Calculated properties

Within MACE-MPA-0 (machine-learned potential), AlPTe2Se2 in No. 1 is found to have a volume of 31 Å³/atom. Within SevenNet-0 (machine-learned potential), Al5InP2As4 in No. 156 (-1% biaxial strain parallel to (0001)) is found to have a volume of 23 Å³/atom. Al2Zn3Y in No. 65 was studied in PET-OMat-S (machine-learned potential), where its volume equals 18 Å³/atom. Pb4SSeTe2 in No. 5 was studied in PET-OMAD-S (machine-learned potential), where its volume equals 30 Å³/atom. Within DFT-r2SCAN, NbY6Se12 in No. 148 is found to have a volume of 27 Å³/atom. ordered Ti0.5Zr0.5N in No. 12 was studied in DFT-r2SCAN, where its volume equals 11 Å³/atom. BaIrPb in P4/nmm (at 6 GPa) was studied in DFT-PBEsol, where its volume equals 25 Å³/atom. Experimentally, C2H12N12O4 (C2/c) at ambient pressure has a volume of 9.21 Å³/atom (173 K, diffraction). C2H12N12O4 in No. 15 (external pressure of 4 GPa) was studied in rVV10, where its volume equals 8 Å³/atom. UAg2F6 in No. 189 was studied in SevenNet-0 (machine-learned potential), where its volume equals 15 Å³/atom. RuTiHf2 in No. 123 (+0.75% biaxial strain parallel to (001)) was studied in TPSS, where its volume equals 18 Å³/atom. C8H28F6N2O4V2 in P-1 was studied in r2SCAN+D3(BJ), where its volume equals 9 Å³/atom. Within PET-MAD-S 1.6 (machine-learned potential), V3SbRh12 in Im-3m is found to have a volume of 14 Å³/atom. CsGeTaS5 in No. 2 (+3.6% biaxial strain parallel to (001)) was studied in PET-OMAD-S (machine-learned potential), where its volume equals 27 Å³/atom. Within DFT (LDA), AlCo5 in No. 189 (+2% biaxial strain parallel to (0001)) is found to have a volume of 11 Å³/atom. Ti3MnPd4 in P4/mmm (-0.8% biaxial strain in the (001) plane) was studied in DFT-PBEsol, where its volume equals 14 Å³/atom. Within vdW-DF2, TaS in No. 194 is found to have a volume of 17 Å³/atom.